Calculations on Rb2NaMnH6 (Fm-3m) with DFT-r2SCAN yield a net magnetization of 0.4 Bohr magnetons per atom.
Calculations on SrSc$_{2}$SiO$_{6}$ (P$\bar{1}$) with DFT-r2SCAN yield a mass density of 3.92 g/cm3, a decomposition energy ΔE$_{d}$ (compound minus competing phases) of 39 meV per atom and an E$_{coh}$ per atom of 6.68 eV per atom.
With r²SCAN+U, we obtain for La$_{5}$Cr$_{5}$O$_{14}$ (Pmc2$_{1}$) a net magnetization of 0.0 Bohr magnetons per atom.
Calculations on Zn$_{2}$Co$_{3}$IrS$_{8}$ (P$\bar{4}$3m) with DFT-r2SCAN yield a net magnetization of 0.0 Bohr magnetons per atom.
Calculations on Ni$_{2}$TiS$_{4}$ (C2/m) with DFT-r2SCAN yield a V/N of 16 Å^3/atom.
With PBEsol+DMFT at 600 K with a fixed double counting, paramagnetic, we obtain for Fe3Ti2N3 (I4/mmm) (double counting: fixed, bands: pbesol, kelvin: 600) a DMFT bandgap E$_{g}$ in the PM phase of 0.0 eV, a DMFT mass renormalization of 3.61, a Sommerfeld parameter γ per f.u. in dynamical mean-field theory (DMFT) of 92.6 mJ/(mol K²), a largest PM-state long-lived site magnetic moment along one axis calculated with DMFT of 1.86 Bohr magnetons and a largest DMFT instantaneous local moment m$_{inst}$ along the spin quantisation axis of 2.43 Bohr magnetons.
With r²SCAN+rVV10, we obtain for HfZrSnO6 (P42nm) a calculated smallest direct band-gap energy E$_{g}$,dir of 3.40 eV.
Calculations on FeRh$_{2}$H (Immm) with DFT-r2SCAN yield a rigidity modulus of 69 GPa and a modulus of elasticity of 185 GPa.
Calculations on Y$_{2}$Sc$_{3}$Ni$_{3}$ (C2/m) with DFT-r2SCAN yield an E$_{form}$ of -0.3 eV per atom.
With DFT-r2SCAN, we obtain for MgSiO$_{3}$ (P$\bar{1}$) a V/N of 9 Å^3/atom. Measurements on MgSiO3 (Pbca) find a volume of 10.39 Å³/atom (diffraction).
Calculations on CaMg$_{15}$Si$_{8}$ (F$\bar{4}$3m) (element: Mg) with DFT-r2SCAN yield an electric field gradient V$_{zz}$ at the Mg site of 0.30 10²¹ V/m², a η$_{Q}$(Mg) of 0.40, a quadrupole coupling of ²⁵Mg of 1.42 MHz and a frequency of ²⁵Mg's highest NQR line of 0.41 MHz.
Calculations on MnVSe$_{3}$F (Cm) with r²SCAN+rVV10 yield an E$_{form}$ of -1.3 eV per atom.
With DFT-r2SCAN, we obtain for VCr3Mn (Cmmm) a net magnetization of 0.0 Bohr magnetons per atom.
Calculations on Ba$_{9}$B$_{60}$O$_{20}$ (P2$_{1}$) with DFT-r2SCAN yield a bulk modulus of 151 GPa.
Calculations on ZnWN$_{2}$ (P3m1) with DFT-r2SCAN yield a V/N of 10 Å^3/atom.
With DFT-r2SCAN, we obtain for Zn$_{2}$V$_{2}$O$_{7}$ (P$\bar{1}$) a bulk modulus of 108 GPa. Measurements on Zn2V2O7 (C2/c) find a bulk modulus of 58 GPa (powder, synchrotron XRD under pressure).
Calculations on the (201) surface of Ti4MnIn2Al (P4/mmm) with DFT-r2SCAN yield a vacuum work function of 4.2 eV.
Calculations on SrTiC (P4/nmm) with DFT-r2SCAN yield a V/N of 26 Å^3/atom.
Calculations on BePN2 (P21/c) with DFT-r2SCAN yield a mass density of 3.12 g/cm3 and an E$_{coh}$ per atom of 5.07 eV per atom.
Calculations on NiIn$_{2}$O$_{5}$ (Pnma) with r²SCAN+U yield a calculated bandgap of 0.4 eV.
Calculations on the (100) surface of Sb2O5 (C2/c) with DFT-r2SCAN yield an E$_{vac}$ − E$_{VBM}$ of 7.5 eV.
With DFT-r2SCAN, we obtain for Y$_{2}$MoN$_{4}$ (P2$_{1}$/c) a mass density of 5.59 g/cm3, a decomposition energy ΔE$_{d}$ (compound minus competing phases) of -20 meV per atom and an E$_{coh}$ per atom of 6.09 eV per atom.
Calculations on La$_{3}$Ag$_{3}$Al$_{2}$ (Cmcm) with DFT-r2SCAN yield a net magnetization of 0.0 Bohr magnetons per atom.
Calculations on Zr3TaOs3Si2 (P-62m) with DFT-r2SCAN yield an E$_{form}$ of -0.7 eV per atom.